When P replacing O (site 4 of 8) in ordered Sr0.25Ca0.75HfO3 in Pm (1 of 24 replaced) is calculated with HSE06, the theoretical widest gap near the Fermi level is 2.418 eV, the theoretical gap between filled and empty levels is 1.731 eV, the net spin moment of the cell is 1 μB and the largest spin moment on one atom is 0.489 μB.

When ordered Hf0.5Ti0.5NbO4 in Cmm2 is calculated with PBEsol+DMFT (remark: doubtful: the run may have ended in a false, metastable or unconverged electronic or spin state), the largest lasting moment of a d shell in the paramagnet is 0.852 μB and the largest instantaneous moment of a d shell is 1.449 μB.

When Sc2CoRh3Sn2 in Fmmm is calculated with r²SCAN, the volume is 16.1 Å³/atom.

When a (110) slab of WRu3Al2 (~8 Å thick ({110} of the parent cubic lattice), outermost Al replaced by Ni) is calculated with PBEsol, the theoretical band gap is 0.00 eV.

We ran PET-MAD-S 1.6 (machine-learned potential) on Ag3Cu2(110) surface in P4mm (4.0-Å-thick slab) and found that its surface energy is 1.21 J/m2.

We ran r²SCAN on Ti2GeN in P63/mmc and found that its energy of formation is -1.30 eV/atom.

We ran HSE06+D3(BJ) on S replacing Br in PdSe6Br2 in P-1 (1 of 6 replaced) (remark: doubtful) and found that its theoretical widest gap near the Fermi level is 0.714 eV.

We ran PBEsol on NpO2 in Fm-3m and found that its largest spin moment on one atom is 2.648 μB.

When a neutral Mg monovacancy in MgPb2SnTe4 in P2/m (32-atom supercell, elemental reference states) is calculated with PET-OMAD-S (machine-learned potential), the defect formation energy is 1.91 eV.

When KAuSe in Cmcm is calculated with HSE06, the theoretical smallest direct gap is 2.974 eV.

When W replacing Hf (3-fold site) in Sc2Hf3N4 in P-3m1 (1 of 12 replaced) is calculated with PBEsol, the substitution energy is 1.25 eV.

We ran WC on the (010) surface plane of aluminium tetraoxycarbide (Al4CO4) in Cmc21 (8.6-Å-thick slab) and found that its electron affinity is 4.94 eV.

When a (100) slab of SrRhZn (~9 Å thick, indexed on the ordered crystal's axes, outermost Rh replaced by Cu) is calculated with rMS-RPBEl, the work function is 2.87 eV.

We ran r²SCAN-L on Ir replacing As (site 3 of 4) in AsS2 in P21 (1 of 8 replaced) (remark: doubtful: it includes the strain energy of another functional's geometry) and found that its substitution energy is 0.68 eV.

We ran r²SCAN on Ge replacing Si (6-fold site) in Sc3Si5 in P31m (1 of 15 replaced) and found that its lattice constant a is 6.333 Å, its lattice constant c is 3.881 Å, its mean distance from the doped site to its 2 nearest neighbours is 2.462 Å and its change in volume per atom is 0.872 %.

When the (110) surface of Pt2Ni8Ga in C2/m (6.9 Å film) is calculated with PBEsol, the net moment is 0.42 μB/atom.

We ran PBEsol on the (0001) surface of MgCoO3 in R-3 (13.5 Å film) and found that its largest spin moment on one atom is 0.747 μB.

When Al replacing Zn in Ni4Cu3Zn in I4/mmm (1 of 4 replaced) is calculated with r²SCAN, the density of states within about 0.4 eV of the Fermi level is 1.079 states/eV per atom.

When lithium niobite (LiNbO2) in R3m is calculated with HSE06, the theoretical widest gap near the Fermi level is 2.450 eV and the theoretical gap between filled and empty levels is 2.450 eV.

We ran r²SCAN on VCo3(0001) surface in R-3m (19.9-Å-thick slab) (remark: doubtful) and found that its density of states within about 0.2 eV of the Fermi level is 0.680 states/eV per atom, its spin polarisation near the Fermi level is -73.07 % and its largest spin moment on one atom is 1.762 μB.

When Co3NiO8 in R-3m is calculated with r²SCAN+rVV10, the lattice constant a is 5.558 Å and the lattice constant c is 13.03 Å.

When C substituting for N (site 3 of 8) in InAlN2 in Pm (1 in 16) is calculated with PBEsol, the theoretical widest gap near the Fermi level is 0.932 eV and the theoretical gap between filled and empty levels is 0.000 eV. In experiments on Al0.5In0.5N (alloy, wurtzite, P63mc), the optical gap is 2.56 eV (film, sputtered on sapphire, degenerate n-type 10^20-10^21 cm-3, Burstein-Moss shifted).

We ran AM05 on V4AgTe8 in I-4m2 and found that its density of states within about 0.4 eV of the Fermi level is 0.596 states/eV per atom, its spin polarisation near the Fermi level is 15.52 % and its largest spin moment on one atom is 1.542 μB.

When a neutral Bi monovacancy in Sc4BiSe2 in P21/m (supercell of 28 atoms) is calculated with v2-sregTM, the density of states within about 0.4 eV of the Fermi level is 0.761 states/eV per atom.

When a neutral Ra monovacancy in Ra2FeTaO6 in Fm-3m (supercell of 40 atoms) is calculated with MS1 (remark: not the ground state), the net spin moment of the cell is 18 μB and the largest spin moment on one atom is 3.838 μB.

When Ca replacing Mg in orthorhombic magnesium silicon nitride (1 of 8 replaced) is calculated with DD-r²SCANH, the theoretical widest gap near the Fermi level is 6.414 eV and the theoretical gap between filled and empty levels is 6.414 eV. In the lab, undoped MgSiN2 (wurtzite-type superstructure, orthorhombic, Pna21) shows a band gap of 5.6 eV (powder, X-ray absorption and emission spectroscopy).

We ran r²SCAN+D3(BJ)-ATM on a neutral Cu antisite on the vanadium site in V2CuAl in P4/mmm (supercell of 32 atoms) and found that its density of states within about 0.4 eV of the Fermi level is 0.721 states/eV per atom.

When a neutral N interstitial in Sr3MnN3 in Cmcm (supercell of 28 atoms) is calculated with r²SCAN+rVV10, the net spin moment of the cell is 1 μB and the largest spin moment on one atom is 1.663 μB.

We ran revTPSS on La3In3Sc2O12 in R3 (remark: doubtful: it includes the strain energy of another functional's geometry) and found that its energy of mixing from In3ScO6 and La3ScO6 in the R-3 structure is 44.40 meV/atom.

We ran MS-B86bl on a neutral interstitial He atom in TaPd5Al in P4/mmm (28-atom supercell, elemental reference states) (remark: doubtful: it includes the strain energy of another functional's geometry) and found that its defect formation energy is 2.31 eV.

When Hf2Rh in Fd-3m is calculated with vdW-DF3-opt2, the density of states within about 0.4 eV of the Fermi level is 0.926 states/eV per atom.

When a neutral Zn monovacancy (site 1 of 3) in LaZn4 in Cmcm (Zn-rich limit, 30-atom supercell) is calculated with HSE06 (remark: doubtful: it includes the strain energy of another functional's geometry), the defect formation energy is 1.24 eV.